First-principles data

GFN1-xTB (tight binding) gives WMoSe2S2 [No. 156] (m/n superlattice, m = 4, n = 4) (remark: doubtful: it relaxed to a cell whose proportions differ from the given one's by over 8%) a calculated band gap of 0.48 eV. Measurements on WMoSe2S2 (alloy, P63/mmc) find an optical gap of 1.74 eV (nanostructure, UV-Vis absorbance).
DFT (r2SCAN) predicts that a 2D sheet of HfSTe (parallel-stacked bilayer, S on top of Te) has an ionisation energy of 5.45 eV.
DFT-PBEsol predicts that AlInGaP3 [No. 6] (m/n superlattice, m = 1, n = 1) has a calculated band gap of 1.24 eV.
PBE+D3(BJ) gives a sheet of InGaSeTe (two layers, turned 180°, Se over In) an adhesion energy between the two layers of 0.299 J/m^2.
DFT-PBEsol predicts that CuAu-ordered GaAlAs2 [P-4m2] (remark: doubtful) has an electron effective mass m* of 0.08 m0.
PET-MAD-S 1.6 (machine-learned potential) gives ZnSnSbAs [No. 24] (m/n superlattice, m = 1, n = 1) a K0 of 51 GPa.
DFT (r2SCAN) predicts that SiGeO4 [No. 51] (m/n superlattice, m = 2, n = 2) has a volume of 18.7 A^3/atom.
PBE+D3(BJ) predicts that a 2D sheet of NbSe2 (niobium diselenide) (bilayer, 180° twist, Se on top of Nb) has a unit cell dimension a of 3.423 angstrom, a mean nearest-neighbour distance of 2.594 angstrom, a geometric thickness (center to center of the outermost atoms) of 9.705 angstrom and an interlayer separation d (center to center) of 6.334 angstrom.
r2SCAN+D3(BJ) gives a 2D sheet of In2GaSe4 a density of electronic states g(E) within roughly 0.2 eV on either side of the Fermi level of 0.431 states/eV per atom.
rev-vdW-DF2 predicts that a 2D sheet of WS2 (tungsten disulfide) (parallel-stacked bilayer, S on top of W) has a unit cell dimension a of 3.171 angstrom, a mean nearest-neighbour distance of 2.417 angstrom, a geometric thickness (center to center of the outermost atoms) of 9.374 angstrom and an interlayer separation d (center to center) of 6.220 angstrom.
PET-OMat-S (machine-learned potential) predicts that LaCoNiGe2 [No. 123] (m/n superlattice, m = 2, n = 2) has a shear modulus (VRH average) of 41.71 GPa, a Young's modulus E in the Hill approximation of 110.2 GPa, a Poisson's ratio νH in the Hill approximation of 0.321, a polycrystalline longitudinal elastic wave velocity vl of 4.545 km s⁻¹, a vt (polycrystal) of 2.333 km s⁻¹ and a θD from elastic constants of 300.1 K.
DFT-PBEsol gives CoNiSi4 [No. 129] (m/n superlattice, m = 2, n = 2) a ρ of 5.026 g/cm3, a mean nearest-neighbour distance of 2.292 angstrom, a unit cell dimension a of 3.764 angstrom, a unit cell dimension c of 10.72 angstrom, an average distance from Ni to its 8 nearest neighbors of 2.323 angstrom and an average distance from Co to its 8 nearest neighbors of 2.298 angstrom.
PET-MAD-S 1.6 (machine-learned potential) predicts that Mg4S2SeTe [No. 6] has a shear modulus (VRH average) of 16.97 GPa, a Young's modulus E in the Hill approximation of 45.60 GPa, a highest zone-center phonon frequency of the computed cell of 350.1 1/cm, a Poisson's ratio νH in the Hill approximation of 0.344, a polycrystalline longitudinal elastic wave velocity vl of 4.929 km s⁻¹ and a vt (polycrystal) of 2.407 km s⁻¹.
DFT-PBEsol gives CsRbSe [No. 129] (m/n superlattice, m = 1, n = 1) a volume of 44.7 A^3/atom.
hybrid DFT (HSE06) gives a 2D sheet of InSe (indium monoselenide) (double layer, interlayer rotation 180°, Se–Se eclipsed across the interface) an EA of 4.21 eV.
DFT-PBEsol predicts that hcp titanium has a ρ of 4.780 g/cm3, a mean nearest-neighbour distance of 2.838 angstrom, a unit cell dimension a of 2.893 angstrom, a unit cell dimension c of 4.588 angstrom and an average distance from Ti to its 12 nearest neighbors of 2.865 angstrom. Experimentally, Ti (P63/mmc) has a density of 4.507 g/cm³ (α, hcp) and a = 2.95, c = 4.67 Å (hcp).
DFT-PBE gives NbCr2RuCN [No. 6] (m/n superlattice, m = 2, n = 2) (remark: doubtful: the cells may differ in a second way, such as a distortion that only some of them made, so their differences needn't come from the stated change) a mean nearest-neighbour distance of 1.969 angstrom, a β angle of the conventional unit cell of 90.79 degrees, a mean nearest-neighbor distance dNN(N) of 1.883 angstrom and a mean nearest-neighbor distance dNN(C) of 1.933 angstrom.
DFT-PBE predicts that TaVCo6 [No. 67] (m/n superlattice, m = 2, n = 2) has a density of electronic states g(E) within roughly 0.4 eV on either side of the Fermi level of 1.133 states/eV per atom, a DOS spin polarization near EF of -30.50 % and a maximum atom-resolved spin moment of 1.073 Bohr magnetons.
DFT-PBEsol predicts that CuPt-ordered InGaSb2 has a volume of 31.6 A^3/atom.
DFT (r2SCAN) predicts that TaWS4 [No. 187] has a density of electronic states g(E) within roughly 0.4 eV on either side of the Fermi level of 0.319 states/eV per atom.
DFT-PBE gives HfZrNb2N4 [No. 25] (m/n superlattice, m = 1, n = 1) an average distance from Hf to its 6 nearest neighbors of 2.270 angstrom.
DFT-PBEsol gives TlPbI3 [Cmcm] an electron effective mass m* of 0.32 m0.
HSE06@PBE gives InGaAl2P4 [No. 115] (m/n superlattice, m = 2, n = 2) a calculated band gap of 2.28 eV.
vdW-DF-C09 predicts that LaCo2Ge2 [No. 139] has a density of electronic states g(E) within roughly 0.4 eV on either side of the Fermi level of 0.870 states/eV per atom.
PBE+D3(BJ) gives a sheet of Bi2Se2Te (two layers, parallel, Se over Bi) an EA of 4.71 eV.
DFT (LDA) predicts that MoWRu4Co2 [No. 187] (m/n superlattice, m = 1, n = 1) (remark: doubtful) has a volume of 13.0 A^3/atom.
HSE06@PBE predicts that a 2D sheet of Bi2SeTe2 (bilayer, 0° twist, Te atop Te) (remark: doubtful) has an EA of 4.96 eV.
DFT-PBE gives CoNiAsP [No. 164] (m/n superlattice, m = 2, n = 2) a density of electronic states g(E) within roughly 0.4 eV on either side of the Fermi level of 0.602 states/eV per atom.
PBEsol+D3(BJ) gives a sheet of InGaS2 (two layers, parallel, S over In) (remark: doubtful) an EA of 4.94 eV.
DFT-PBEsol gives VNbCN [No. 6] a ΔHf of -0.75 eV atom⁻¹.
DFT (LDA) predicts that ZrSnSe4 [No. 10] (remark: doubtful) has a density of electronic states g(E) within roughly 0.4 eV on either side of the Fermi level of 0.277 states/eV per atom.
PBE+rVV10L predicts that TaSSe [No. 187] (remark: doubtful) has a density of electronic states g(E) within roughly 0.4 eV on either side of the Fermi level of 0.637 states/eV per atom.